HSE06 run on rhombohedral ordered Ba0.5Sr0.5O (space group R-3m) finished: computed bandgap = 3.99 eV
r2SCAN run on monoclinic Ni3AlO6 (space group P21/m) finished: computed bandgap = 0.52 eV
DD-RSH-CAM with spin-orbit coupling run on As4Se5 (space group P21) finished: computed bandgap = 2.20 eV
r²SCANh run on triclinic ordered Zr0.75Ti0.25O2 (space group P1) finished: computed bandgap = 4.65 eV
r²SCANh run on monoclinic Cu2MgSiSe2S2 (space group C2) finished: computed bandgap = 2.53 eV
HSE06 run on γ-C2S finished: computed bandgap = 5.92 eV
TASK run on monoclinic AgCd2InS4 (space group Cm) finished: computed bandgap = 1.46 eV
HSE06 run on rhombohedral Cs6VF12 (space group R-3) finished: computed bandgap = 0.00 eV
HSE06 run on orthorhombic Sc2S3 (scandium sesquisulfide) (space group Fddd) finished: computed bandgap = 1.92 eV; vs experiment: band gap = 2.8 eV
GW (G0W0 from r²SCAN) run on rhombohedral MgTiN2 (space group R-3m) finished: computed bandgap = 1.33 eV
r²SCANh run on monoclinic BeSnAsP (space group Cc) finished: computed bandgap = 1.48 eV
HSE06 run on rhombohedral CdMn2SnO6 (space group R3) finished: computed bandgap = 1.33 eV
TASK run on wurtzite magnesium telluride (space group P63mc) finished: computed bandgap = 4.84 eV; vs experiment: band gap = 3.49 eV (β, wurtzite, direct)
HSE06 run on tetragonal Mg2PbSiP4 (space group I-4) finished: computed bandgap = 1.55 eV
G0W0 with spin-orbit coupling run on ZnSb2O6 (space group P42/mnm) finished: computed bandgap = 3.24 eV; vs experiment: optical gap = 3.38 eV (the weak onset of a forbidden direct transition, at an unstated temperature, from a Tauc plot, on a single crystal)
PBE0 run on CsAuF4 (space group Immm) finished: computed bandgap = 5.70 eV